formula & symmetry & case & method & result & observed \\
\hline
CuSrAsF₇ & P2₁/c, no. 14 & - & r2SCAN+rVV10 & formation energy -2.74 eV/atom & - \\
Al₂PdFe & P4/mmm, no. 123 & double counting: fixed, bands: pbesol, kelvin: 600 & PBEsol+DMFT at 600 K with a fixed double counting, paramagnetic & paramagnet's gap by DMFT 0.0 eV; mass enhancement by DMFT 1.28; electronic heat capacity coefficient γ by DMFT, per formula unit 3.7 mJ/(mol K²); paramagnet's largest lasting local moment along one axis by DMFT 0.22 μB; largest instantaneous local moment along one axis by DMFT 1.63 μB & - \\
ScGa3O3 & C2/m & - & DFT (r2SCAN) & formation energy -2.08 eV/atom & - \\
RuY₂O₇ & P4/mbm, no. 127 & - & r2SCAN+rVV10 & formation energy -2.13 eV/atom & - \\
Hg₂AuRh₃Y₂ & Pm, no. 6 & - & r2SCAN+rVV10 & formation energy -0.58 eV/atom & - \\
Ga₂IrOsTh₃ & Imm2, no. 44 & - & DFT (r2SCAN) & density 12.53 g/cm³; energy above competing phases 52 meV/atom; cohesive energy 6.21 eV/atom; states at Fermi level 0.71 per eV per atom & - \\
V₃O₄F & Cc, no. 9 & - & r2SCAN+U & magnetic moment 0.00 μB/atom & - \\
hexagonal Laves phase Fe₂Ta & - & - & DFT (r2SCAN) & largest atomic moment 2.55 μB; magnetisation 1.24 T; size of the spin polarisation at Fermi level 35 %; lead of parallel spins over the best other order 43.5 meV per magnetic atom & - \\
YWB4 & Cmmm & - & DFT (r2SCAN) & volume 10.6 Å³/atom & - \\
Y₄As₂Se₃ & C2/m, no. 12 & - & r2SCAN+rVV10 & calculated band gap 0.35 eV & - \\
WNbGaS₅ & P3, no. 143 & - & r2SCAN+rVV10 & formation energy -0.94 eV/atom & - \\
FeO₂ (iron dioxide) & P4₂/mnm, no. 136 & - & r2SCAN+U & density 4.81 g/cm³; energy above competing phases 144 meV/atom & - \\
Au2Si3Bi & P-1 & - & DFT (r2SCAN) & volume 22.3 Å³/atom & - \\
Ga₂ScN₃ & Imm2, no. 44 & - & DFT (r2SCAN) & formation energy -1.13 eV/atom & - \\
OsTi₂Sr₂KO₉ & P3̄m1, no. 164 & - & r2SCAN+U & magnetic moment 0.00 μB/atom & - \\
Ni₂Mn₃Y & P6/mmm, no. 191 & - & DFT (r2SCAN) & shear modulus 61 GPa; Young's modulus 152 GPa & - \\
Nb₃₃B₆N₁₄ (101̄0) & P321, no. 150 & - & DFT (r2SCAN) & surface energy 2.83 J/m2 & - \\
AlPd₆FeB & P4, no. 75 & - & DFT (r2SCAN) & bulk modulus 178 GPa & - \\
ZrCa₂O₄ & P2₁/c, no. 14 & - & hybrid DFT (HSE06) & calculated band gap 5.59 eV & - \\
ZrCoNi2P & Pmm2 & - & r2SCAN+rVV10 & formation energy -0.73 eV/atom & - \\
spinel CdCr2Se4 & Fd-3m & - & r2SCAN+rVV10 & magnetic moment 0.86 μB/atom & saturation moment per atom 0.849 μB (spinel, single crystal, 4.2 K, flux grown) \\
Li₂PtH₆ (lithium hexahydridoplatinate(IV)) & Fm3̄m, no. 225 & - & DFT (r2SCAN) & calculated band gap 3.32 eV & - \\
Cu₂CaO₃ & C2/c, no. 15 & - & DFT (r2SCAN) & largest atomic moment 0.59 μB; magnetisation 0.00 T; lead of parallel spins over the best other order -63.2 meV per magnetic atom & Cu2CaO3 (orthorhombic pseudo-ladder, Pmmn): ordered moment 0.2 μB (single crystal, for Cu, neutron diffraction) \\
VNi₃O₅ & Cm, no. 8 & - & r2SCAN+U & calculated least direct gap 1.67 eV & - \\
Fe₂Cu₂₀O₁₃ & R3̄m, no. 166 & - & r2SCAN+U & formation energy -0.69 eV/atom & - \\
ordered Sb₂Se₂.₅S₀.₅ & R3̄m, no. 166 & - & r2SCAN+rVV10 & magnetic moment 0.00 μB/atom & - \\
CPN₃ & P6₃/mmc, no. 194 & - & r2SCAN+rVV10 & density 2.21 g/cm³; energy above competing phases 111 meV/atom; cohesive energy 5.28 eV/atom & - \\
V₅O₆ & P1̄, no. 2 & - & DFT (r2SCAN) & formation energy -2.45 eV/atom & - \\
PI₃ (phosphorus triiodide) & P6₃, no. 173 & - & DFT (r2SCAN) & bulk modulus 5 GPa & - \\
SnGaV₂ & Cmmm, no. 65 & - & DFT (r2SCAN) & volume 19.3 Å³/atom & - \\
Pt₈Si₃ & Pm3̄m, no. 221 & - & DFT (r2SCAN) & density 15.65 g/cm³; cohesive energy 6.05 eV/atom; states at Fermi level 0.347 per eV per atom & - \\
RuTi₂O₇ & P2₁/c, no. 14 & - & r2SCAN+rVV10 & density 4.81 g/cm³; energy above competing phases 95 meV/atom; cohesive energy 5.96 eV/atom & - \\